Within HSE, FeVO4 in Cmcm is found to have an ion-clamped dielectric constant of 4.74, a refr. index of 2.18, a birefringence Δn of 0.056, a below-gap reflectance of 0.137 and a clamped-ion polarisability of 9.49 Å³ per formula unit. BaPd(SeO3)2 in C2/c was studied in r²SCAN, where its ion-clamped dielectric constant equals 3.61, its phonon contribution to the static permittivity equals 4.20, its refr. index equals 1.90, its birefringence Δn equals 0.350, its below-gap reflectance equals 0.096 and its clamped-ion polarisability equals 19.2 Å³ per formula unit. CaCoRuO6 in P312 was studied in PBEsol+U, where its ion-clamped dielectric constant equals 14.9, its phonon contribution to the static permittivity equals 7.00, its refr. index equals 3.86, its birefringence Δn equals 1.550, its below-gap reflectance equals 0.346 and its clamped-ion polarisability equals 20.7 Å³ per formula unit. Within r2SCAN and r2SCAN+rVV10, In2TeSe4 in I4/m is found to have an ion-clamped dielectric constant of 9.07, a phonon contribution to the static permittivity of 9.41, a refr. index of 3.01, a birefringence Δn of 0.472, a below-gap reflectance of 0.252 and a clamped-ion polarisability of 34.7 Å³ per formula unit. Within HSE, BiTaF8 in P21/m is found to have an ion-clamped dielectric constant of 2.47, a refr. index of 1.57, a birefringence Δn of 0.072, a below-gap reflectance of 0.050 and a clamped-ion polarisability of 11.5 Å³ per formula unit. Within r2SCAN and HSE06, Sr2Ir(OH)8 in P21/c is found to have an ion-clamped dielectric constant of 3.02, a phonon contribution to the static permittivity of 5.22, a refr. index of 1.74, a birefringence Δn of 0.030, a below-gap reflectance of 0.073 and a clamped-ion polarisability of 17.4 Å³ per formula unit. Gd3NCl6 in P-1 was studied in HSE, where its ion-clamped dielectric constant equals 3.59, its refr. index equals 1.90, its birefringence Δn equals 0.053, its below-gap reflectance equals 0.096 and its clamped-ion polarisability equals 26.9 Å³ per formula unit. Measurements on HgO (Pnma) find a refractive index of 2.5 (montroydite, at 589 nm) and a size of the birefringence of 0.28 (montroydite, at 671 nm, greatest minus least index, Li light). montroydite (HgO) in Pnma was studied in r2SCAN and r2SCAN+rVV10, where its ion-clamped dielectric constant equals 5.73, its phonon contribution to the static permittivity equals 5.04, its refr. index equals 2.39, its birefringence Δn equals 0.432, its below-gap reflectance equals 0.169 and its clamped-ion polarisability equals 4.68 Å³ per formula unit. Within HSE, olivine-type NaEuGeO4 is found to have an ion-clamped dielectric constant of 3.06, a refr. index of 1.75, a birefringence Δn of 0.057, a below-gap reflectance of 0.074 and a clamped-ion polarisability of 9.76 Å³ per formula unit. Within r²SCAN, Cs2PdF6 in Fm-3m is found to have an ion-clamped dielectric constant of 2.28, a phonon contribution to the static permittivity of 2.64, a refr. index of 1.51, a birefringence Δn of 0.000, a below-gap reflectance of 0.041 and a clamped-ion polarisability of 13.0 Å³ per formula unit. When CaSO4 (P6422) is measured, the refractive index is 1.505 (soluble anhydrite). When CaSO4 (anhydrite, Cmcm) is measured, the electronic permittivity is 2.5 (polycrystal, at optical frequencies) and the size of the birefringence is 0.044 (single crystal, average value for the natural mineral). CaSO4 in P6422 was studied in r²SCAN, where its ion-clamped dielectric constant equals 2.34, its phonon contribution to the static permittivity equals 3.61, its refr. index equals 1.53, its birefringence Δn equals 0.066, its below-gap reflectance equals 0.044 and its clamped-ion polarisability equals 6.52 Å³ per formula unit. AgMnF6 in P-1 was studied in r2SCAN+U and HSE06, where its ion-clamped dielectric constant equals 3.14, its phonon contribution to the static permittivity equals 3.22, its refr. index equals 1.77, its birefringence Δn equals 0.209, its below-gap reflectance equals 0.078 and its clamped-ion polarisability equals 10.1 Å³ per formula unit. Within r²SCAN, MgO2 in Pa-3 is found to have an ion-clamped dielectric constant of 2.85, a phonon contribution to the static permittivity of 3.43, a refr. index of 1.69, a birefringence Δn of 0.000, a below-gap reflectance of 0.065 and a clamped-ion polarisability of 2.57 Å³ per formula unit. When V2O5 (Pmmn) is measured, the electronic permittivity is 4 and the refractive index is 2.42. V2O5 in P21/c was studied in HSE, where its ion-clamped dielectric constant equals 4.02, its refr. index equals 2.00, its birefringence Δn equals 0.258, its below-gap reflectance equals 0.112 and its clamped-ion polarisability equals 11.7 Å³ per formula unit. PrY3S6 in P21/m was studied in HSE, where its ion-clamped dielectric constant equals 5.95, its refr. index equals 2.44, its birefringence Δn equals 0.041, its below-gap reflectance equals 0.175 and its clamped-ion polarisability equals 35.6 Å³ per formula unit. LuCrO3 in Pnma was studied in r2SCAN+U and HSE06, where its ion-clamped dielectric constant equals 4.61, its phonon contribution to the static permittivity equals 11.0, its refr. index equals 2.15, its birefringence Δn equals 0.040, its below-gap reflectance equals 0.133 and its clamped-ion polarisability equals 6.94 Å³ per formula unit. Within HSE, PdAlCr4S8 in I-4m2 is found to have an ion-clamped dielectric constant of 9.09, a refr. index of 3.02, a birefringence Δn of 0.130, a below-gap reflectance of 0.252 and a clamped-ion polarisability of 43.4 Å³ per formula unit. When InP (F-43m) is measured, the electronic permittivity is 9.6 (300 K). When InP (zincblende, F-43m) is measured, the refractive index is 3.45 (298 K). Within HSE, wurtzite InP in P63mc is found to have an ion-clamped dielectric constant of 8.80, a refr. index of 2.97, a birefringence Δn of 0.044, a below-gap reflectance of 0.246 and a clamped-ion polarisability of 8.79 Å³ per formula unit. Within r²SCAN, ScSnF7 in P21 is found to have an ion-clamped dielectric constant of 2.34, a phonon contribution to the static permittivity of 5.88, a refr. index of 1.53, a birefringence Δn of 0.021, a below-gap reflectance of 0.044 and a clamped-ion polarisability of 8.76 Å³ per formula unit. When PbI2 (P-3m1) is measured, the electronic permittivity is 5.9 (along c, infrared reflectivity) and the refractive index is 2.7. 4H-lead iodide in P63mc was studied in r2SCAN and r2SCAN+rVV10, where its ion-clamped dielectric constant equals 5.60, its phonon contribution to the static permittivity equals 10.6, its refr. index equals 2.37, its birefringence Δn equals 0.310, its below-gap reflectance equals 0.165 and its clamped-ion polarisability equals 18.4 Å³ per formula unit. In experiments on CsCdCl3 (P63/mmc), the refractive index is 1.75 (at 589 nm, along c, grain immersion in white light). Within HSE, 6H-cesium cadmium chloride is found to have an ion-clamped dielectric constant of 3.02, a refr. index of 1.74, a birefringence Δn of 0.015, a below-gap reflectance of 0.073 and a clamped-ion polarisability of 13.9 Å³ per formula unit. When Lu2O3 (C2/m) is measured, the refractive index is 1.99 (B-type, at 589 nm, only one index listed). When Lu2O3 (Ia-3) is measured, the electronic permittivity is 4. Within HSE, monoclinic lutetium oxide in C2/m is found to have an ion-clamped dielectric constant of 3.90, a refr. index of 1.97, a birefringence Δn of 0.036, a below-gap reflectance of 0.107 and a clamped-ion polarisability of 7.54 Å³ per formula unit. In the lab, Cd(OH)2 (P-3m1) shows a refractive index of 1.7 (at 589 nm, least principal value). Cd(OH)2 (cadmium hydroxide) in Cm was studied in HSE, where its ion-clamped dielectric constant equals 3.03, its refr. index equals 1.74, its birefringence Δn equals 0.023, its below-gap reflectance equals 0.073 and its clamped-ion polarisability equals 4.81 Å³ per formula unit. Within r²SCAN, K3VO(CO3)(O2)2 in Cm is found to have an ion-clamped dielectric constant of 2.55, a phonon contribution to the static permittivity of 4.12, a refr. index of 1.60, a birefringence Δn of 0.028, a below-gap reflectance of 0.053 and a clamped-ion polarisability of 15.6 Å³ per formula unit. Within r²SCAN, AuSb(PO4)2 in C2/m (remark: has imaginary modes) is found to have an ion-clamped dielectric constant of 2.90, a refr. index of 1.70, a birefringence Δn of 0.139, a below-gap reflectance of 0.068, a clamped-ion polarisability of 16.6 Å³ per formula unit and a highest longitudinal-optic (LO) polar mode frequency of 1289 1/cm. GdCuO3 in Pnma was studied in HSE, where its ion-clamped dielectric constant equals 6.33, its refr. index equals 2.52, its birefringence Δn equals 0.431, its below-gap reflectance equals 0.186 and its clamped-ion polarisability equals 8.87 Å³ per formula unit. Within HSE, Ta2VO6 in P-31m is found to have an ion-clamped dielectric constant of 4.72, a refr. index of 2.17, a birefringence Δn of 0.272, a below-gap reflectance of 0.137 and a clamped-ion polarisability of 14.0 Å³ per formula unit. Within r²SCAN, PrLuO3 perovskite is found to have an ion-clamped dielectric constant of 4.32, a phonon contribution to the static permittivity of 21.2, a refr. index of 2.08, a birefringence Δn of 0.071, a below-gap reflectance of 0.123 and a clamped-ion polarisability of 9.05 Å³ per formula unit. Within HSE, Na3Al(HPO4)(PO4)(OH) in C2/m is found to have an ion-clamped dielectric constant of 2.28, a refr. index of 1.51, a birefringence Δn of 0.032, a below-gap reflectance of 0.041 and a clamped-ion polarisability of 13.4 Å³ per formula unit. Within HSE, SrCu2O4 in I41/a is found to have an ion-clamped dielectric constant of 6.24, a refr. index of 2.50, a birefringence Δn of 0.598, a below-gap reflectance of 0.183 and a clamped-ion polarisability of 12.7 Å³ per formula unit. Ag2CuAsO4 in P1 was studied in r²SCAN, where its ion-clamped dielectric constant equals 6.28, its phonon contribution to the static permittivity equals 5.20, its refr. index equals 2.51, its birefringence Δn equals 0.174, its below-gap reflectance equals 0.185 and its clamped-ion polarisability equals 16.4 Å³ per formula unit. Experimentally, Cu2HgI4 (I-42m) has a refractive index of 2.168 (film, at 1064 nm). β-copper(I) tetraiodomercurate(II) was studied in HSE, where its ion-clamped dielectric constant equals 5.47, its refr. index equals 2.34, its birefringence Δn equals 0.021, its below-gap reflectance equals 0.161 and its clamped-ion polarisability equals 32.1 Å³ per formula unit.